Computed values

HSEsol run on MgPb3O4 (I4mm, No. 107), biaxially strained by +2.25% in the (001) plane finished: calculated band gap = 2.94 eV
MACE-MPA-0 (machine-learned potential) run on Na2NbBiO6 (R3, No. 146) finished: elastic constant C44 = 22.72 GPa, Poisson's ratio (Hill average) = 0.295, longitudinal speed of sound in a polycrystal = 4.591 km/s, transverse speed of sound in a polycrystal = 2.473 km/s, elastic Debye temperature = 339.3 K
DFT-PBEsol run on Cd2STe (P3m1, No. 156) finished: volume = 29.0 Å³ per atom
r2SCAN+D3(BJ) run on I-AuBr (remark: doubtful: it includes the strain energy of another functional's geometry) finished: formation energy = -0.23 eV per atom [measured: AuBr (phase not stated): formation enthalpy = -14 kJ/mol (298 K)]
DFT-PBE run on matlockite-type BaFCl (P4/nmm, No. 129) finished: hole mass (harmonic mean over directions) = 1.679 m_e, shear modulus (Hill average) = 18.02 GPa, Young's modulus (Hill average) = 47.14 GPa, elastic constant C11 = 67.87 GPa, elastic constant C12 = 22.58 GPa [measured: C11 = 71.9 GPa (sound velocities), C12 = 28.2 GPa (sound velocities)]
DFT-PBE run on EuAg5 (P6/mmm, No. 191), biaxially strained by +0.5% in the (0001) plane finished: net magnetic moment = 1.19 μB per atom
PET-OMat-S (machine-learned potential) run on Fe2IrPtNi4 (Pmm2, No. 25) finished: volume = 12.2 Å³ per atom
rev-vdW-DF2 run on NbReTe4 (P-6m2, No. 187) finished: formation energy = -0.13 eV per atom